Calculated properties

Task: estimate the revPBE+D3 result for orthorhombic GeS (remark: D3 may have made this false).
Answer: static dielectric constant 21.6
When it is measured, the static permittivity is 25.1 (along c).

Q: What does r2SCAN meta-GGA give for diamond (C)?
A: The static dielectric constant is 5.8.
Experiment gives C (Fd-3m) a static permittivity of 5.7 (diamond, CVD).

Q: What does DFT-LDA give for Ba3 Ni1 O9 Ta2 (space group P3̄m1)?
A: The static dielectric constant is 24.9.
In the lab, it shows a static permittivity of 23 (ceramic, at 7 GHz).

Q: What does DFT (PBEsol) give for rock-salt RbF (space group Fm-3m)?
A: The static dielectric constant is 7.0.
In the lab, it shows a static permittivity of 6.48 (290 K).

Task: estimate the revPBE result for euclase (BeAlSiO₄(OH)).
Answer: static dielectric constant 7.1
In the lab, BeAlSiO4(OH) (P21/c) shows a static permittivity of 6.64 (a mean over directions, by parallel-plate capacitance, on a single crystal).

Q: What does PBE+D3 give for Ba5 Nb4 O15 (space group P3̄m1)?
A: The static dielectric constant is 77.8.
When Ba5 Nb4 O15 (P-3m1) is measured, the static permittivity is 42 (powder, microwave dielectric resonator).

Task: estimate the HSEsol result for monazite LaPO₄.
Answer: static dielectric constant 11.4
Experiment gives LaPO4 (P21/c) a static permittivity of 11.1 (ceramic, microwave frequency).

Q: What does r²SCAN+D4 give for barite-type KClO₄?
A: The static dielectric constant is 5.5.
As measured, KClO4 (Pnma) has a static permittivity of 5.9 (orthorhombic).

Task: estimate the revPBE result for 3C-SiC (space group F4̄3m).
Answer: static dielectric constant 10.4
In the lab, it shows a static permittivity of 10 (3C).

Task: estimate the HSEsol result for Cl2 Cu1 O2 Sr2 (space group I4/mmm).
Answer: static dielectric constant 9.6
Experiment gives it a static permittivity of 8.3 (quoted experimental value).

Task: estimate the PBEsol+U result for Er1 Fe1 O3 (space group Pnma) (remark: on the crystal relaxed again in that, with a U of 3.5 eV on Fe).
Answer: static dielectric constant 26.7

Task: estimate the r2SCAN meta-GGA result for chalcopyrite ZnSnP₂.
Answer: static dielectric constant 12.8
Experimentally, it has a static permittivity of 10 (chalcopyrite, 300 K).

Q: What does PBE+D3 give for geikielite (MgTiO3) (space group R-3)?
A: The static dielectric constant is 19.0.
In experiments on it, the static permittivity is 17.

Task: estimate the r²SCAN+D3 result for BaTe4O9 (space group C2/c).
Answer: static dielectric constant 18.2
In the lab, BaTe4O9 (phase not stated) shows a static permittivity of 17.5 (ceramic, microwave frequency (GHz)).

Task: estimate the PBE0 result for CdI2-type CoBr₂.
Answer: static dielectric constant 5.4

Task: estimate the PBE+D3 result for B1 AgCl.
Answer: static dielectric constant 11.9
In the lab, AgCl (Fm-3m) shows a static permittivity of 12.3 (cerargyrite).